Calculated properties

With DD-RSH-CAM, we obtain for Ga7AlS8 [P3m1] a calculated minimum direct band gap of 3.270 eV.
Calculations on ordered InP₀.₈Sb₀.₂ [No. 44] with r2SCANh yield a calculated minimum direct band gap of 0.748 eV.
With HSE06 hybrid DFT, we obtain for ordered BaAs₀.₅P₃.₅ [No. 1] a calculated minimum direct band gap of 1.533 eV.
Calculations on Cd₂HgSe₄Zn [No. 8] (ε_biax = -1.6% in the (001) plane) with B3PW91 yield a calculated minimum direct band gap of 1.397 eV.
With PBEsol+D3(BJ), we obtain for MgGeO₃ (magnesium metagermanate) [No. 155] a calculated minimum direct band gap of 3.106 eV. Experiment gives MgGeO3 (Pbca) an optical gap of 5.68 eV (polycrystal, 295 K, diffuse reflectance).
With HSE06 hybrid DFT, we obtain for LaLi₂ScTe₄ [No. 10] a calculated minimum direct band gap of 1.546 eV.
With r2SCAN0, we obtain for Ge₄NiPt₃Ti₄ [No. 160] a calculated minimum direct band gap of 2.484 eV.
With DD-RSH-CAM, we obtain for Ca₃PbS₄ [No. 123] (at 4 gigapascals) a calculated minimum direct band gap of 1.675 eV.
Calculations on AlCOSc [No. 166] with HSE06 hybrid DFT yield a calculated minimum direct band gap of 2.444 eV.
Calculations on Cu₂Ga₂STe₃ [No. 5] (ε_biax = +1% in the (001) plane) with DSH+SOC yield a calculated minimum direct band gap of 1.540 eV.
With DSH, we obtain for AlBGaP₃ [No. 156] (ε_biax = +1.5% in the (0001) plane) a calculated minimum direct band gap of 1.745 eV.
With GW (G₀W₀@HSE06), we obtain for Sc3InN4 [Pm-3m] (at 6 GPa) a calculated minimum direct band gap of 1.626 eV.
Calculations on BiS₅SbSn₂ [No. 160] with vdW-DF-cx (remark: doubtful: the gap is so narrow that the bands may be crossed or inverted) yield a calculated minimum direct band gap of 0.101 eV.
With HSE06 hybrid DFT, we obtain for Ga₂P₂Sr [No. 194] (using the SrAl₂P₂ cell parameters) a calculated minimum direct band gap of 1.168 eV.
With PBE0, we obtain for AgScSe₂ [No. 164] a calculated minimum direct band gap of 2.881 eV.
With DD-r2SCANH, we obtain for La₃S₃Se₂TeTl₃ [No. 8] (under +5.4% shear between [100] and [010]) a calculated minimum direct band gap of 2.830 eV.
With revPBE0, we obtain for Al4N3P [P-43m] (at 16 GPa) (remark: doubtful) a calculated minimum direct band gap of 1.299 eV.
With r2SCAN meta-GGA, we obtain for CdCN2 [I-42d] (-1.5% biaxial strain in the (100) plane) a calculated minimum direct band gap of 3.160 eV.
Calculations on BiGa₂LaO₆ [No. 146] with HSE06 hybrid DFT yield a calculated minimum direct band gap of 4.567 eV.
With DFT-LDA, we obtain for half-Heusler GeHfPt [No. 216] a calculated minimum direct band gap of 1.107 eV.
With PBEsol+D3(BJ), we obtain for Al₄BGaP₆ [No. 8] a calculated minimum direct band gap of 1.053 eV.
Calculations on ferroelectric lithium tantalate (ε_biax = +4.5% in the (0001) plane, all other strains zero) with DD-r2SCANH yield a calculated minimum direct band gap of 5.738 eV. When unstrained LiTaO3 (R3c) is measured, the smallest direct gap is 4.9 eV (298 K).
With HSE12, we obtain for Cd2ZnSeTe2 [P3m1] a calculated minimum direct band gap of 1.601 eV.
Calculations on Al₄GaP₃Se₃ [No. 25] with RS-DDH yield a calculated minimum direct band gap of 2.076 eV.